DFT results

SnHgS$_2$ in P-3m1; HISS+SOC; volume 27 Å³ per atom
CdSnZn$_2$Te$_4$ in I-4; DFT (PBEsol); calculated smallest direct gap 1.268 eV
VRuCo$_2$ in P4/mmm; DFT (PBEsol); bulk modulus 286 GPa
epsilon-TaN in P-62m, +0.8% isotropic strain within the (0001) plane; PET-OMat-S (machine-learned potential); volume 12 Å³ per atom [measured: unstrained TaN (P-62m): volume = 11.34 Å³/atom (diffraction)]